GGA-PBEsol predicts that Al4InN4Sb in I-4, no. 82 has a conduction-band effective mass of 0.17 m0.
When GaP (P63mc) is measured, the band gap is 2.19 eV (nanostructure, film, 10 K, photoluminescence excitation). WC predicts that wurtzite GaP in P63mc has a computed widest band gap in the vicinity of the Fermi level of 1.298 eV and a computed E_LUMO − E_HOMO of 1.298 eV.
r2SCAN+rVV10 gives the (100) surface of Fr2VOF5 in I4mm (9.5 Å film) an E_vac − E_CBM of 4.62 eV.
GGA-PBEsol gives a neutral Zn vacancy (site 2 of 3) in Sr4Zn3Si in Pmm2 (32-atom cell, from the pure elements) a formation energy of 0.96 eV.
N12 gives Cu_i (q = 0) in Hg3Cd3S2Te4 in Pm, no. 6 (24-atom cell, from the pure elements) (remark: doubtful: it includes the strain energy of another functional's geometry) a formation energy of 0.95 eV.
TM predicts that B_i (q = 0) in W7Ta in R-3m, no. 166 (32-atom cell, W-rich) (remark: doubtful: it includes the strain energy of another functional's geometry) has a formation energy of 2.03 eV.
HSE06 hybrid DFT predicts that Y_La in RhLaSi2 in C2/c, no. 15 (1 in 8) has a N(E) within ~0.4 eV of E_F of 0.403 states/eV per atom.
r2SCAN+D3(BJ) predicts that the (10-10) surface of Y2PdAs2 in P63mc (3.7 Å film) has an E_vac − E_F of 3.85 eV.
r2SCAN+SOC predicts that Cu7Rh3 in C2/m, no. 12 has a N(E) within ~0.2 eV of E_F of 0.880 states/eV per atom.
HSE06 hybrid DFT gives a neutral Ba interstitial in BaScAsO5 in C2/c (32-atom cell) a greatest distance moved by any host atom of 1.485 angstrom.
GGA-PBEsol predicts that AlGa2P2Sb in Imm2, no. 44 has an E_f of -0.30 eV atom⁻¹.
HSE06 hybrid DFT predicts that the (100) surface of LaS2 in Pnma (12.1 Å film) has a mean NN distance of 2.526 angstrom, a distance between the top and bottom atomic planes of the slab of 10.33 angstrom and a smallest interatomic separation of 2.073 angstrom.